formula, space group, system, theory, volume [Å^3/atom], experiment
Li3AuTe2, Ibam, -, r²SCAN+rVV10, 23.9, -
CsRb3Hg3, P63/m, -, DFT (r2SCAN), 52.8, -
WSBr4, I4, -, r²SCAN+rVV10, 30.4, WSBr4 (P21/c): volume 29.21 Å³/atom (diffraction)
BeInPO4, Pna21, -, r²SCAN+rVV10, 12.5, -
Mg2AlB6, P6/mmm, -, DFT (r2SCAN), 9.1, -
A15 Nb3Ga, -, -, DFT (PBE), 17.4, volume 17.21 Å³/atom (diffraction)
Li8Pb3, R-3m, -, DFT (r2SCAN), 18.9, volume 19.03 Å³/atom (diffraction)
Cs2TlI3, P-3m1, -, DFT (r2SCAN), 53.5, -
CoRuAl2, Fm-3m, -, DFT (r2SCAN), 12.4, -
beta-VO(PO4), -, -, hybrid DFT (HSE06), 12.6, volume 11.87 Å³/atom (diffraction)
Sr4As2O, I4/mmm, no spin, r²SCAN+rVV10, 27.1, -
Ba2BiNbO6, R-3, -, hybrid DFT (HSE06), 15.7, -
RbBiTi2O6, Amm2, -, DFT-LDA, 12.6, -
Li2PdIn, F-43m, -, DFT (r2SCAN), 16.1, -
KPd3As4, P6/mmm, -, DFT (r2SCAN), 25.8, -
SrInGe, Pnma, -, r²SCAN+rVV10, 27.1, -
Ti3O5F2, I-4m2, -, vdW-DF3-opt2, 12.3, -
BeNiF6, R-3, -, DFT (r2SCAN), 9.2, -
α-CdSO4, Pmn21, -, rev-vdW-DF2, 12.4, volume 12.12 Å³/atom (diffraction)
Ba2TiTaS6, P-3m1, -, r²SCAN+rVV10, 23.0, -
KZnBe3F9, P-6c2, -, DFT (r2SCAN), 12.8, volume 12.90 Å³/atom (diffraction)
K14Cd9Tl21, P-62m, -, DFT (r2SCAN), 34.1, -
Nb2C, Pnma, -, DFT (r2SCAN), 14.1, -
GeAs4S4, I41/a, -, r²SCAN+rVV10, 24.2, -
LaAsSe, Pnma, -, r²SCAN+rVV10, 25.5, -
BiNb6S8, P-3, -, r²SCAN+rVV10, 18.0, -
AgAsF6, R-3, no spin, DFT (r2SCAN), 14.0, -
SrLaSn2As3, R3m, -, r²SCAN+rVV10, 28.2, -
NaHg2ScO4, C2/m, -, DFT (r2SCAN), 14.8, -
Ba2H2Te, I4/mmm, -, r²SCAN+rVV10, 26.4, -
Pb2GaNbO6, R3, -, DFT (r2SCAN), 12.7, -
K2CuVSe4, Fddd, -, DFT (r2SCAN), 27.9, "volume 27.39 Å³/atom (293 K, diffraction)"